## KLiTe (space group P4/nmm)
GGA-PBEsol results
lattice parameter a: 4.774 Å
c: 7.648 Å
lab value: a = 4.839 Å (Guinier X-ray powder diffraction)